First-principles data

According to r²SCAN+rVV10, cubic Cs2HgPdCl6 (Fm-3m, #225) has a volume per atom of 27.1 A^3/atom. When Cs2HgPdCl6 (I4/mmm) is measured, the volume is 30.03 Å³/atom (diffraction).
At the DFT-r2SCAN level, orthorhombic ZnCrVO4 (Imma, #74) shows a volume per atom of 10.3 A^3/atom.
According to DFT-r2SCAN, tetragonal Cs3RbAl4Cl16 (P-4, #81) has a volume per atom of 33.3 A^3/atom.
According to r²SCAN+U, cubic RbPdVF6 (F-43m, #216) has a volume per atom of 15.6 A^3/atom.
At the DFT-PBE level, cubic ScRh2Sn (Fm-3m, #225) shows a volume per atom of 16.8 A^3/atom.
At the r²SCAN+U level, orthorhombic CePO4 (cerous phosphate) (Cmcm, #63) shows a volume per atom of 13.7 A^3/atom. When CePO4 (P21/c) is measured, the volume is 12.48 Å³/atom (diffraction).
At the DFT-r2SCAN level, monoclinic CuSbF5 (P2_1, #4) shows a volume per atom of 15.7 A^3/atom.
According to DFT-r2SCAN, orthorhombic KCuO (Cmcm, #63) has a volume per atom of 21.2 A^3/atom. As measured, KCuO (I-4m2) has a volume of 19.82 Å³/atom (diffraction).